InBi$_{2}$Sb$_{3}$Te$_{9}$, freestanding sheet | PBEsol | lattice constant a: 4.268 Å | lattice constant b: 22.17 Å | mean distance to the nearest neighbour: 2.995 Å | height between the outermost atoms: 7.402 Å
tungsten digermanide in I4/mmm, -0.75% strain applied along the [001] axis | PBEsol | lattice constant a: 3.311 Å | lattice constant c: 8.134 Å | density: 12.26 g/cm³ | mean distance to the nearest neighbour: 2.666 Å | shortest distance from W to its first shell of neighbours: 2.691 Å | longest distance from W to its first shell of neighbours: 2.740 Å; vs experimental value: WGe2 (β, MoSi2 type, I4/mmm): a = 3.32, c = 8.192 Å (synthesised at high pressure); unstrained WGe2 (MoSi2 type, I4/mmm): density = 12.1 g/cm³ (X-ray density, Ge-rich limit of homogeneity range, X-ray powder diffraction)
tetradymite-type Sb$_{2}$SeTe$_{2}$, biaxially strained by +2% in the (0001) plane | PBE+D3(BJ) | lattice constant a: 4.272 Å | lattice constant c: 28.66 Å | density: 6.353 g/cm³ | mean distance to the nearest neighbour: 3.006 Å | shortest distance from Sb to its first shell of neighbours: 3.004 Å | longest distance from Sb to its first shell of neighbours: 3.012 Å; vs experimental value: unstrained Sb2SeTe2 (R-3m): a = 4.188, c = 29.937 Å (302 K, diffraction)
In$_{2}$NP in Pmn2$_{1}$ | PBEsol | lattice constant a: 3.793 Å | lattice constant b: 6.752 Å | lattice constant c: 6.191 Å | density: 5.751 g/cm³ | mean distance to the nearest neighbour: 2.258 Å
lithium fluoride | PBE | lattice constant a: 4.059 Å | density: 2.576 g/cm³ | mean distance to the nearest neighbour: 2.030 Å | shortest distance from F to its first shell of neighbours: 2.030 Å | longest distance from F to its first shell of neighbours: 2.030 Å; vs experimental value: a = 4.026 Å, density = 2.6 g/cm³ (rock-salt)
TiCaSrO$_{4}$ in I4mm, biaxially strained by -3% in the (001) plane | PBE | lattice constant a: 3.771 Å | lattice constant c: 12.60 Å | density: 4.441 g/cm³ | mean distance to the nearest neighbour: 2.074 Å | shortest distance from Sr to its first shell of neighbours: 2.419 Å | longest distance from Sr to its first shell of neighbours: 2.679 Å
LaCuOSe in P4/nmm, -1.5% biaxial strain in the (110) plane | PBEsol | lattice constant a: 4.012 Å | lattice constant c: 8.513 Å | density: 7.210 g/cm³ | mean distance to the nearest neighbour: 2.412 Å | shortest distance from Se to its first shell of neighbours: 2.473 Å | longest distance from Se to its first shell of neighbours: 2.473 Å; vs experimental value: unstrained LaCuOSe (P4/nmm): a = 4.067, c = 8.797 Å (diffraction)
NiFeB$_{2}$ in Pmn2$_{1}$, -0.75% strain applied along the [100] axis | PBE | lattice constant a: 3.049 Å | lattice constant b: 5.229 Å | lattice constant c: 3.967 Å | density: 7.150 g/cm³ | mean distance to the nearest neighbour: 1.965 Å | shortest distance from Ni to its first shell of neighbours: 2.141 Å
AlRuMnTa in F-43m | LDA | lattice constant a: 5.988 Å | density: 11.26 g/cm³ | mean distance to the nearest neighbour: 2.593 Å | shortest distance from Mn to its first shell of neighbours: 2.593 Å | longest distance from Mn to its first shell of neighbours: 2.593 Å
SnCu$_{2}$Ag in P3m1 | PBE | lattice constant a: 4.515 Å | lattice constant c: 11.17 Å | density: 8.930 g/cm³ | mean distance to the nearest neighbour: 2.695 Å
Ag$_{2}$PrSi$_{2}$ in I4/mmm | PBE | lattice constant a: 4.250 Å | lattice constant c: 10.77 Å | density: 7.049 g/cm³ | mean distance to the nearest neighbour: 2.622 Å; vs experimental value: a = 4.235, c = 10.68 Å (diffraction)
tetragonal lanthanum dicarbide, -0.8% strain applied along the [001] axis | PBEsol | lattice constant a: 3.892 Å | lattice constant c: 6.477 Å | density: 5.515 g/cm³ | mean distance to the nearest neighbour: 1.726 Å | shortest distance from C to its first shell of neighbours: 1.294 Å | longest distance from C to its first shell of neighbours: 1.294 Å; vs experimental value: unstrained LaC2 (I4/mmm): a = 3.939, c = 6.579 Å; unstrained LaC2 (tetragonal, I4/mmm): density = 5.29 g/cm³ (298 K)
V$_{4}$MoSr$_{5}$O$_{15}$ in C2/m | PBE+U | lattice constant a: 16.72 Å | lattice constant b: 5.610 Å | lattice constant c: 6.853 Å | β of the conventional cell: 105.3 °
Co$_{4}$RuSi$_{10}$ in C2/m, +1.5% strain applied along the [010] axis | PBE | lattice constant a: 12.18 Å | lattice constant b: 3.867 Å | lattice constant c: 9.172 Å | density: 5.158 g/cm³ | mean distance to the nearest neighbour: 2.304 Å | shortest distance from Co to its first shell of neighbours: 2.271 Å
Mo$_{2}$W$_{2}$Se$_{3}$Te$_{5}$ in P3m1, biaxially strained by +0.8% in the (0001) plane | rev-vdW-DF2 | lattice constant a: 3.475 Å | lattice constant c: 27.25 Å | density: 8.358 g/cm³ | mean distance to the nearest neighbour: 2.664 Å | shortest distance from W to its first shell of neighbours: 2.726 Å | longest distance from W to its first shell of neighbours: 2.728 Å
PdPt$_{5}$Ge$_{2}$Si in Amm2, biaxially strained by +1.6% in the (001) plane | PBEsol | lattice constant a: 3.618 Å | lattice constant b: 11.58 Å | lattice constant c: 6.439 Å | density: 15.46 g/cm³ | mean distance to the nearest neighbour: 2.475 Å | shortest distance from Pd to its first shell of neighbours: 2.485 Å
Zn$_{3}$Ge$_{3}$P$_{4}$F$_{4}$ in Imm2, under an applied pressure of 3 GPa | PBE | lattice constant a: 7.482 Å | lattice constant b: 7.494 Å | lattice constant c: 8.631 Å | density: 4.213 g/cm³ | mean distance to the nearest neighbour: 2.150 Å | shortest distance from F to its first shell of neighbours: 2.063 Å
Ti2Nb2CoRu3 in Fmmm, -1.5% biaxial strain in the (100) plane | PBEsol (remark: doubtful) | lattice constant a: 6.280 Å | lattice constant b: 8.522 Å | lattice constant c: 8.596 Å | density: 9.294 g/cm³ | mean distance to the nearest neighbour: 2.646 Å | shortest distance from Nb to its first shell of neighbours: 2.646 Å
VTaO$_{5}$ in I4mm | PBEsol | lattice constant a: 5.094 Å | lattice constant c: 9.163 Å | density: 4.357 g/cm³ | mean distance to the nearest neighbour: 1.799 Å
Cr2MoO9 in Cmmm, at 5 GPa | PBE (remark: doubtful) | lattice constant a: 6.949 Å | lattice constant b: 12.49 Å | lattice constant c: 3.675 Å | density: 3.582 g/cm³ | mean distance to the nearest neighbour: 1.806 Å | mean distance from the Cr site to its 6 nearest neighbours: 1.806 Å
bismuth telluride chloride in P6$_{3}$mc | PBE+D3(BJ) | lattice constant a: 4.245 Å | lattice constant c: 12.45 Å | density: 6.359 g/cm³ | mean distance to the nearest neighbour: 2.990 Å | shortest distance from Cl to its first shell of neighbours: 2.976 Å | longest distance from Cl to its first shell of neighbours: 2.976 Å; vs experimental value: a = 4.241 Å
MoW$_{3}$Se$_{4}$Te$_{4}$ in Cm | PBE+D3(BJ) | lattice constant a: 27.23 Å | lattice constant b: 3.382 Å | lattice constant c: 5.852 Å | density: 9.291 g/cm³ | mean distance to the nearest neighbour: 2.595 Å | β of the conventional cell: 102.2 °
GaCuSSe in Pmm2, biaxially strained by +1% in the (001) plane | PBE | lattice constant a: 3.896 Å | lattice constant b: 3.952 Å | lattice constant c: 5.514 Å | density: 4.778 g/cm³ | mean distance to the nearest neighbour: 2.359 Å | shortest distance from S to its first shell of neighbours: 2.303 Å
YGa2AlN4 in Pm | PBEsol | lattice constant a: 5.198 Å | lattice constant b: 3.304 Å | lattice constant c: 5.853 Å | density: 5.144 g/cm³ | mean distance to the nearest neighbour: 1.942 Å | β of the conventional cell: 90.99 °
Sn$_{4}$PbS$_{5}$ in I4/mmm, biaxially strained by -1.5% in the (001) plane | PBEsol | lattice constant a: 4.024 Å | lattice constant c: 28.98 Å | density: 5.962 g/cm³ | mean distance to the nearest neighbour: 2.839 Å | shortest distance from S to its first shell of neighbours: 2.831 Å | longest distance from S to its first shell of neighbours: 2.970 Å; vs experimental value: unstrained Sn4PbS5 (montesite): density = 5.66 g/cm³ (natural, massive; species status uncertain)
VReS4, isolated sheet, uniaxial strain of +3% parallel to the shortest primitive vector | PBE | lattice constant a: 3.221 Å | lattice constant b: 5.394 Å | mean distance to the nearest neighbour: 2.356 Å | height between the outermost atoms: 3.039 Å | shortest distance from S to its first shell of neighbours: 2.346 Å | longest distance from S to its first shell of neighbours: 2.397 Å
In2AlGaO6 in R3, (0001) in-plane biaxial strain of -2% | PBEsol | lattice constant a: 5.105 Å | lattice constant c: 13.82 Å | density: 6.746 g/cm³ | mean distance to the nearest neighbour: 1.939 Å | shortest distance from Ga to its first shell of neighbours: 1.928 Å | longest distance from Ga to its first shell of neighbours: 2.073 Å
Cr$_{3}$C$_{2}$N in P-62m, biaxially strained by +0.8% in the (0001) plane | PBE (remark: doubtful) | lattice constant a: 4.716 Å | lattice constant c: 2.586 Å | density: 6.468 g/cm³ | mean distance to the nearest neighbour: 2.032 Å | shortest distance from Cr to its first shell of neighbours: 2.028 Å | longest distance from Cr to its first shell of neighbours: 2.039 Å
Ga$_{2}$In$_{2}$PSbAs$_{2}$ in C2, under an applied pressure of 4 GPa | PBE | lattice constant a: 13.02 Å | lattice constant b: 5.910 Å | lattice constant c: 5.912 Å | density: 5.473 g/cm³ | mean distance to the nearest neighbour: 2.456 Å | shortest distance from Sb to its first shell of neighbours: 2.607 Å
Ga$_{5}$InP$_{6}$ in Cm | r²SCAN | lattice constant a: 20.32 Å | lattice constant b: 3.906 Å | lattice constant c: 6.775 Å | density: 4.252 g/cm³ | mean distance to the nearest neighbour: 2.370 Å | β of the conventional cell: 109.4 °
Pb$_{2}$CoTeO$_{6}$ in Fm-3m | PBE (remark: not the ground state) | lattice constant a: 8.095 Å | density: 8.727 g/cm³; vs experimental value: a = 8.005 Å (diffraction), density = 8.994 g/cm³ (cubic, single crystal, X-ray density from cell)
Ti$_{3}$HfSi$_{4}$ in Pm, biaxially strained by -1.2% in the (001) plane | PBE | lattice constant a: 5.017 Å | lattice constant b: 3.636 Å | lattice constant c: 6.714 Å | density: 5.890 g/cm³ | mean distance to the nearest neighbour: 2.494 Å | shortest distance from Si to its first shell of neighbours: 2.392 Å